Computed values

- Ruddlesden-Popper Ba2SnO4 (I4/mmm), -1% uniaxial strain along [110]: DFT-PBEsol atomic volume 16.1 Å^3/atom; vs measured: unstrained Ba2SnO4 (I4/mmm): volume 16.17 Å³/atom (diffraction)
- Zn2Cu2CdSe5 (R3m): r2SCAN+SOC density of states within about 0.2 eV of the Fermi energy 0.478 states/eV per atom
- Al2GaN2Sb (P2_1), in the unit cell of GaAl2N2As: DFT-HSE06 calculated E_gap 1.50 eV
- GaScN2 (P2/m), (100) in-plane biaxial strain of -1.2%: DFT-PBEsol ΔE vs. the undeformed cell 4.261 meV/atom, average in-plane stress (tensile positive) -5.614 GPa
- 1T-NbSe2, under +3.6% shear between [11-20] and [0001]: BEEF-vdW lowest Γ-point phonon frequency excluding acoustic modes (imaginary reported as negative) 140.7 1/cm
- Ta3NbCN3 (P3m1): r2SCAN+D3(BJ)-ATM density of states within about 0.2 eV of the Fermi energy 0.333 states/eV per atom
- CuAuPt2 (P4/mmm): r2SCAN-L ΔEf -0.02 eV per atom
- HfCuZn6 (P4/mmm): DFT-HSE06 density of states within about 0.2 eV of the Fermi energy 0.254 states/eV per atom, Hill-averaged shear modulus GH 46.66 GPa, E_VRH 120.6 GPa, elastic constant C11 177.1 GPa, elastic constant C12 41.34 GPa, elastic constant C13 75.22 GPa
- Mg2STe (I-42d): DFT-HSE06 (remark: doubtful: it includes the strain energy of another functional's geometry) energy per atom referenced to the P3m1 structure -33.29 meV/atom
- Ag3Pt (Pm-3m), uniaxial strain ε = -1% along [001]: WC density of states within about 0.2 eV of the Fermi energy 0.332 states/eV per atom, average Fermi velocity 8.612 10⁵ m/s, ΔE vs. the undeformed cell 0.147 meV/atom, uniaxial stress (tension positive) -0.510 GPa
- Nb2Ta3CN4 (P-6m2): DFT-r2SCAN atomic volume 10.9 Å^3/atom
- Ni2GaSb (P-6m2): DFT (LDA) density of states within about 0.2 eV of the Fermi energy 0.512 states/eV per atom, average Fermi velocity 6.522 10⁵ m/s